Calculated properties

Formula; Space group; Case; measured; Method; Remark; Result
YTaO4; P-4m2; with the lattice vectors of InTaO4; unstrained YTaO4 (C2/c): optical gap 5.0 eV (single crystal, absorption edge from Tauc plots of polarized transmittance); GW (G₀W₀@PBE); -; calculated smallest direct gap 4.325 eV
GaB2N2Sb; Cm; at 2 GPa; -; optB88-vdW; -; calculated band gap 0.00 eV
Sc2Tl; P6_3/mmc; -; -; PW91; -; density of states within about 0.2 eV of the Fermi level 1.465 states/eV per atom
AlB2-type TaB2; P6/mmm; -; bulk modulus 336.3 GPa (AlB2-type hexagonal, powder, equation of state from high-pressure X-ray diffraction); r²SCAN; -; bulk modulus 316 GPa
In3PAs2; Cmc2_1; -; -; mBJ; -; mean electron effective mass 0.07 electron masses
HfSnO4; Cmmm; +1.2% uniaxial strain along [100]; -; PBEsol; -; "longest distance from O to its first shell of neighbours 2.098 Å; mean transverse strain -0.177 %"
CuAu-ordered Ga0.5Al0.5N; -; (110) in-plane biaxial strain of -0.5%; -; PBE; -; calculated smallest direct gap 2.673 eV
HfSSe; P3m1; -; -; PET-MAD-S 1.6+D3(BJ) (machine-learned potential); -; volume 23.6 Å³ per atom
LaSbAl2O6; R32; -; -; PBEsol; -; "density 6.418 g/cm³; mean distance to the nearest neighbour 1.994 Å; lattice constant a 5.333 Å; lattice constant c 12.94 Å; mean distance from the Al site to its 6 nearest neighbours 1.904 Å"
In5AlN6; Cm; +2.25% uniaxial strain along [100], other dimensions held; -; GFN1-xTB (tight binding); -; "energy relative to the unstrained cell 3.231 meV/atom; uniaxial stress, positive in tension 2.748 GPa"
Si2C3; I-4m2; -1.2% uniaxial strain along [001]; -; LAK; -; "energy relative to the unstrained cell 2.049 meV/atom; uniaxial stress, positive in tension -5.499 GPa"
VS2; -; sheet; -; PW91; -; work function 5.42 eV
ordered Cs0.5Na0.5Os2O6; I-4m2; -; -; SevenNet-0 (machine-learned potential); "doubtful; without LO-TO splitting"; highest zone-center phonon frequency 673 cm⁻¹
YbPd2Pb2; I4/mmm; -; -; PBEsol; -; lowest optical phonon at the zone centre (negative if imaginary) -60.71 cm⁻¹
CuBS2; I-42d; -; a = 5.044, c = 8.947 Å (powder X-ray diffraction); PBEsol; -; "lattice constant a 4.938 Å; lattice constant c 9.014 Å; density 4.184 g/cm³; mean distance to the nearest neighbour 2.013 Å; shortest distance from S to its first shell of neighbours 1.938 Å; longest distance from S to its first shell of neighbours 1.938 Å"
AgBi2S3Br; P2_1/m; -; -; SevenNet-0 (machine-learned potential); -; volume 24.8 Å³ per atom